DFT results

We ran HSE06 on KTlWO4 [Pnma] and found that its theoretical smallest valence-to-conduction band separation at the same k-point is 5.33 eV and its theoretical SOC-corrected band gap is 4.79 eV. In the lab, ZnSnO3 (R3c) shows a band gap of 3.4 eV. When LN-type ZnSnO3 is calculated with HSE06, the theoretical smallest valence-to-conduction band separation at the same k-point is 3.15 eV and the theoretical SOC-corrected band gap is 3.14 eV. When Cu3TaTe2Se2 [Cmm2] is calculated with HSE06, the theoretical smallest valence-to-conduction band separation at the same k-point is 2.44 eV. When K2SO4 [Fddd] is calculated with HSE06, the theoretical smallest valence-to-conduction band separation at the same k-point is 6.86 eV. We ran r2SCAN on Pd2O3F2 [C2/m] and found that its theoretical smallest valence-to-conduction band separation at the same k-point is 0.41 eV. When Tl2SeCl6 [Fm-3m] is calculated with HSE06, the theoretical smallest valence-to-conduction band separation at the same k-point is 3.28 eV. Measurements on CdIn2Se4 (I-4) find a smallest direct gap of 1.49 eV (β, absorption edge). We ran HSE06 on β-CdIn2Se4 [I-4] and found that its theoretical smallest valence-to-conduction band separation at the same k-point is 1.86 eV. When LiBF4 [I41/amd] is calculated with HSE06, the theoretical smallest valence-to-conduction band separation at the same k-point is 11.57 eV. When MgGe2O4 [P2/m] is calculated with HSE06, the theoretical smallest valence-to-conduction band separation at the same k-point is 3.55 eV. When Li5Ta5W3O24 [R3] is calculated with HSE06, the theoretical smallest valence-to-conduction band separation at the same k-point is 4.54 eV and the theoretical SOC-corrected band gap is 4.37 eV. We ran HSE06 on Cs3BeI5 [I4/mcm] and found that its theoretical smallest valence-to-conduction band separation at the same k-point is 4.97 eV and its calculated density is 4.01 g/cc. When Ca2CdAs2 (Cmc21) is measured, the band gap is 1.0 eV (UV/vis absorption). We ran r2SCAN+rVV10 on Ca2CdAs2 [Cmc21] and found that its theoretical smallest valence-to-conduction band separation at the same k-point is 1.36 eV. We ran HSE06 on MoTe4Br [P-1] and found that its theoretical smallest valence-to-conduction band separation at the same k-point is 1.27 eV. When RbCdVSe4 [I-4] is calculated with HSE06, the theoretical smallest valence-to-conduction band separation at the same k-point is 2.05 eV. In experiments on SnSe2 (CdI2 type, P-3m1), the smallest direct gap is 1.97 eV (single crystal, 77 K, allowed direct transitions, optical absorption edge). We ran HSE06 on SnSe2 [P42/nmc] and found that its theoretical smallest valence-to-conduction band separation at the same k-point is 1.14 eV. When double perovskite Ba2ScNbO6 [Fm-3m] is calculated with HSE06, the theoretical smallest valence-to-conduction band separation at the same k-point is 4.25 eV. Experiment gives MoSe2 (2H, P63/mmc) a density of 6.9 g/cm³. Experiment gives MoSe2 (P63/mmc) a smallest direct gap of 1.55 eV (single crystal, 300 K, A exciton transition energy, exciton binding not added, piezoreflectance). We ran HSE06+D3 on MoSe2 [R3m] and found that its theoretical smallest valence-to-conduction band separation at the same k-point is 2.11 eV and its calculated density is 7.47 g/cc. When K2Si4O9 [C2] is calculated with r2SCAN, the theoretical smallest valence-to-conduction band separation at the same k-point is 5.09 eV. When NaTl2ScBr6 [Fm-3m] is calculated with HSE06, the theoretical smallest valence-to-conduction band separation at the same k-point is 4.37 eV. When CuNbS2 [P63/mmc] is calculated with r2SCAN, the theoretical smallest valence-to-conduction band separation at the same k-point is 1.00 eV. When HgB2S4 [P-1] is calculated with r2SCAN, the theoretical smallest valence-to-conduction band separation at the same k-point is 3.19 eV. We ran HSE06 on CaOsCdH6 [F-43m] and found that its theoretical smallest valence-to-conduction band separation at the same k-point is 4.22 eV. We ran HSE06 on CuIrO2 [R-3m] and found that its theoretical smallest valence-to-conduction band separation at the same k-point is 2.98 eV. When Pb2CdTeO6 (monoclinic) is measured, the density is 8.932 g/cm³ (calculated from X-ray cell). When Pb2CdTeO6 [R-3] is calculated with HSE06, the theoretical smallest valence-to-conduction band separation at the same k-point is 4.13 eV, the calculated density is 8.82 g/cc and the E_hull (compound itself excluded from the hull) is 28 meV per atom. When cubic double perovskite Pb2ScTaO6 is calculated with HSE06, the theoretical smallest valence-to-conduction band separation at the same k-point is 3.65 eV. When PbCeV2O8 [I-4m2] is calculated with HSE06, the theoretical smallest valence-to-conduction band separation at the same k-point is 1.75 eV. When AlOI [Pmmn] is calculated with HSE06, the theoretical smallest valence-to-conduction band separation at the same k-point is 3.12 eV. When ScPdAs [F-43m] is calculated with HSE06, the theoretical smallest valence-to-conduction band separation at the same k-point is 1.12 eV. When SnS (orthorhombic, Pnma) is measured, the smallest direct gap is 1.3 eV. We ran HSE06 on SnS [P63mc] and found that its theoretical smallest valence-to-conduction band separation at the same k-point is 0.81 eV. We ran HSE06 on Ca(ClO2)2 [C2/m] and found that its theoretical smallest valence-to-conduction band separation at the same k-point is 4.28 eV. Experiment gives AgI (P63mc) a band gap of 2.8 eV. We ran HSE06 on AgI [P63/mmc] and found that its theoretical smallest valence-to-conduction band separation at the same k-point is 2.11 eV. When SrHgSeS [Cm] is calculated with r2SCANh, the theoretical smallest valence-to-conduction band separation at the same k-point is 3.11 eV and the calculated density is 5.35 g/cc.